1. Rb2SnBr3I3 [Fmm2, No. 42]: DFT (PBE) (remark: doubtful) lattice constant b 11.61 Å
2. MnFe2Co9 [P4/mmm]: DFT (PBE) density 8.646 g/cm³, mean distance to the nearest neighbour 2.504 Å, lattice constant a 3.548 Å, lattice constant c 10.64 Å, mean distance from the Co site to its 12 nearest neighbours 2.508 Å
3. TaMoC2 [P4/mmm, No. 123]: DFT (PBEsol) density of states within about 0.2 eV of the Fermi level 0.467 states/eV per atom
4. ferroelectric orthorhombic HfO2: optB88-vdW calculated smallest direct gap 4.473 eV; vs lab value: HfO2 (monoclinic, P21/c): smallest direct gap 5.61 eV (powder, 300 K, diffuse reflectance)